Calculated properties

a MgPtGa$_3$(100) slab (I4mm, tetragonal) (7.6 Å slab) was studied in r2SCAN+rVV10, where its calculated bandgap equals 0.00 eV. Within HLE17, the (110) surface of SrHN (I4mm) (7.9 Å film) (remark: doubtful: the cell's symmetry or starting geometry may have kept it from a lower structure) is found to have a calculated bandgap of 1.62 eV. Within HSE12s, a HfPdCuSi$_2$(100) slab (I$\bar{4}$m2, tetragonal) (5.6 Å slab) is found to have a calculated bandgap of 0.00 eV. a Mg$_4$IrPdIn$_2$(11$\bar{2}$0) slab (P$\bar{6}$m2, hexagonal) (4.6 Å slab) was studied in hybrid DFT (HSE06), where its calculated bandgap equals 0.00 eV. Within HSE06+D3, BiSb3S2Te4 (Pm) is found to have a calculated bandgap of 0.58 eV. a Ti$_2$Au(001) slab (I4/mmm, tetragonal) (11.1 Å slab) was studied in vdW-DF-cx, where its calculated bandgap equals 0.00 eV. The (100) surface of CaPd4In2 (P42/mnm) (7.8 Å film) was studied in hybrid DFT (HSE06), where its calculated bandgap equals 0.00 eV. a Sn$_3$Ge$_4$C(11$\bar{2}$0) slab (P3m1, trigonal) (8.1 Å slab) was studied in HISS, where its calculated bandgap equals 0.00 eV. a MgAg$_8$Sn$_2$(001) slab (C2/m, monoclinic) (12.7 Å slab) was studied in DFT (r2SCAN), where its calculated bandgap equals 0.00 eV. A slab cut parallel to the (10$\bar{1}$0) plane of CoAuSn$_4$ (around 8 Å thick, {211} surface in the parent cubic setting, substitutional Sb on the outermost Sn sites) was studied in optB86b-vdW, where its calculated bandgap equals 0.00 eV. Within HSE03, La$_5$PtZn$_4$ (P4/mmm, tetragonal) is found to have a calculated bandgap of 0.00 eV. SrAl$_2$S$_4$ (Cccm, orthorhombic) was studied in DFT (PBEsol), where its calculated bandgap equals 3.81 eV. Within hybrid DFT (HSE06), the (110) surface of CaLaS2 (P4/mmm) (11.5 Å film) is found to have a calculated bandgap of 0.00 eV. a CuIn$_2$PSe$_2$(100) slab (I$\bar{4}$m2, tetragonal) (10.3 Å slab) was studied in hybrid DFT (HSE06) (remark: doubtful), where its calculated bandgap equals 0.55 eV. MnAlGe (I4mm, tetragonal) was studied in hybrid DFT (HSE06), where its calculated bandgap equals 1.86 eV. In the lab, MnAlGe (P4/nmm) shows a band gap of 0 eV (metallic, no gap). a Z-phase NbCrN(101) slab (5.5 Å slab) was studied in hybrid DFT (HSE06), where its calculated bandgap equals 0.00 eV. The (110) surface of SrCa4Mg (P4/mmm) (8.5 Å film) was studied in hybrid DFT (HSE06), where its calculated bandgap equals 0.00 eV. Within HSE06+D3, an atomically thin sheet of Sb$_2$AsSe$_2$ (C2/m, monoclinic) (number of layers: 2) is found to have a calculated bandgap of 0.92 eV. HfMnO$_4$ (P2/c, monoclinic) was studied in hybrid DFT (HSE06) (remark: not the ground state), where its calculated bandgap equals 2.65 eV. Within DFT (PBEsol), NaZrS$_2$ (R$\bar{3}$m, rhombohedral) is found to have a calculated bandgap of 0.00 eV. Within hybrid DFT (HSE06), a Na$_4$InBr$_5$(100) slab (I4/m, tetragonal) (14.4 Å slab) is found to have a calculated bandgap of 2.87 eV. a Zr$_3$Fe$_2$Au(101) slab (P4/mmm, tetragonal) (11.8 Å slab) was studied in hybrid DFT (HSE06), where its calculated bandgap equals 0.00 eV. Within rSCAN, Ni$_2$B (I4/mmm, tetragonal) is found to have a calculated bandgap of 0.00 eV. When Ni2B (I4/mcm) is measured, the band gap is 0 eV (metallic, no gap). Within vdW-DF3-opt2, Ba5Zn4Ga (P4/mmm) is found to have a calculated bandgap of 0.00 eV. Within DFT (PBEsol), a HfAuAg(100) slab (P4/nmm, tetragonal) (6.9 Å slab) is found to have a calculated bandgap of 0.00 eV. Within HISS+SOC, an ordered Ga$_{1.5}$Al$_{0.5}$NAs(010) slab (Cm, monoclinic) (7.1 Å slab) is found to have a calculated bandgap of 1.82 eV. Within DFT (r2SCAN), a Sn$_6$AsTe$_3$S$_2$(010) slab (C2/m, monoclinic) (19.1 Å slab) is found to have a calculated bandgap of 0.00 eV. a BaCu$_2$Al(10$\bar{1}$0) slab (R$\bar{3}$m, rhombohedral) (6.2 Å slab) was studied in HSEsol, where its calculated bandgap equals 0.00 eV. Within r2SCAN+SOC, a HfZrN(11$\bar{2}$0) slab (P3m1, trigonal) (4.8 Å slab) is found to have a calculated bandgap of 0.00 eV. Within HISS, a Fe$_4$Pt$_5$Ni(101) slab (P4/mmm, tetragonal) (10.6 Å slab) is found to have a calculated bandgap of 0.00 eV. ScPtGa (Pnma, orthorhombic) was studied in HISS+SOC, where its calculated bandgap equals 0.00 eV. MgV2O2F8 (C2/m) was studied in rVV10, where its calculated bandgap equals 3.21 eV.